DFT results

MgTaInC [P-6m2]; LAK; average DOS within approximately ±0.2 eV of the Fermi level: 0.466 states/eV per atom
simple cubic Bi [Pm-3m], at 1 GPa; LDA+SOC; average DOS within approximately ±0.2 eV of the Fermi level: 0.589 states/eV per atom; average Fermi velocity: 12.38 10⁵ m/s
CdS [P-6m2]; PBE+D3(BJ) (remark: doubtful); average DOS within approximately ±0.2 eV of the Fermi level: 0.140 states/eV per atom
CoZrHfP [Pm]; PBEsol; average DOS within approximately ±0.2 eV of the Fermi level: 0.777 states/eV per atom
Hf3TiN4 [Pmm2]; PBE (remark: doubtful); average DOS within approximately ±0.2 eV of the Fermi level: 0.291 states/eV per atom
NbV2MoC4 [Pmm2], at 5 GPa; r²SCAN; average DOS within approximately ±0.2 eV of the Fermi level: 0.731 states/eV per atom
GaInNAs [P3m1]; PBEsol; average DOS within approximately ±0.2 eV of the Fermi level: 0.340 states/eV per atom
FeBi2RuO6 [C2/m]; LDA+U; average DOS within approximately ±0.2 eV of the Fermi level: 0.503 states/eV per atom; spin polarization near the Fermi level: -15.26 %
ordered Ta0.5Nb0.5WMo [Amm2], +1% uniaxial strain along [010]; PBE; average DOS within approximately ±0.2 eV of the Fermi level: 0.491 states/eV per atom
Bi2Pd2Ba [P4/mmm]; LDA; average DOS within approximately ±0.2 eV of the Fermi level: 0.488 states/eV per atom
CoPt2NiGe4 [Pm], -1.6% uniaxial strain along [100]; LAK; average DOS within approximately ±0.2 eV of the Fermi level: 0.362 states/eV per atom
Al3P2As [P-3m1], +3% biaxial strain in the (0001) plane; r²SCAN; average DOS within approximately ±0.2 eV of the Fermi level: 0.318 states/eV per atom; ΔE vs. the undeformed cell: 18.06 meV atom⁻¹; mean in-plane stress σ∥ (positive = tensile): 5.393 GPa
NiHfSi2 [Pmn2_1], +2.25% biaxial strain in the (001) plane; PBE; average DOS within approximately ±0.2 eV of the Fermi level: 0.299 states/eV per atom
NbHfCN [R3m], on the lattice of TiNbCN; PBEsol; average DOS within approximately ±0.2 eV of the Fermi level: 0.295 states/eV per atom; average Fermi velocity: 7.294 10⁵ m/s
W2NbCN2 [Cm], +1.5% biaxial strain in the (001) plane, other dimensions held; r²SCAN; average DOS within approximately ±0.2 eV of the Fermi level: 0.296 states/eV per atom
Fe3CoPtNi [P3m1]; PBE; average DOS within approximately ±0.2 eV of the Fermi level: 0.867 states/eV per atom; spin polarization near the Fermi level: -34.99 %; maximum local spin moment: 2.631 Bohr magnetons
WTa [P4/nmm]; PBEsol; average DOS within approximately ±0.2 eV of the Fermi level: 0.637 states/eV per atom; average Fermi velocity: 6.791 10⁵ m/s
cubic Laves phase Co2Nb; PBE; average DOS within approximately ±0.2 eV of the Fermi level: 1.633 states/eV per atom; spin polarization near the Fermi level: -1.58 %; maximum local spin moment: 0.063 Bohr magnetons
PbGaAu4 [R3], at 6 GPa; PBEsol; average DOS within approximately ±0.2 eV of the Fermi level: 0.325 states/eV per atom
TiMoSeS [P3m1], -0.75% uniaxial strain along [11-20]; PBEsol; average DOS within approximately ±0.2 eV of the Fermi level: 0.689 states/eV per atom; average Fermi velocity: 3.812 10⁵ m/s; ΔE vs. the undeformed cell: 0.524 meV atom⁻¹; uniaxial stress (+ tensile, − compressive): -1.373 GPa
Ni3Pd2Fe [P4mm]; LDA; average DOS within approximately ±0.2 eV of the Fermi level: 1.433 states/eV per atom; spin polarization near the Fermi level: -66.08 %; maximum local spin moment: 2.651 Bohr magnetons
Co [Fm-3m]; PBE; average DOS within approximately ±0.2 eV of the Fermi level: 1.144 states/eV per atom; average Fermi velocity: 3.821 10⁵ m/s; spin polarization near the Fermi level: -73.84 %; maximum local spin moment: 1.715 Bohr magnetons [observed: Co (cubic close-packed (fcc), nanocrystalline, Fm-3m): ordered moment = 1.8 μB (film, 21.6 nm, for Co, 300 K, SQUID magnetometry)]
In2NP [P3m1]; PBE+D3(BJ); average DOS within approximately ±0.2 eV of the Fermi level: 0.122 states/eV per atom
TaNb3P4 [Pm], -0.5% uniaxial strain along [001]; AM05; average DOS within approximately ±0.2 eV of the Fermi level: 0.698 states/eV per atom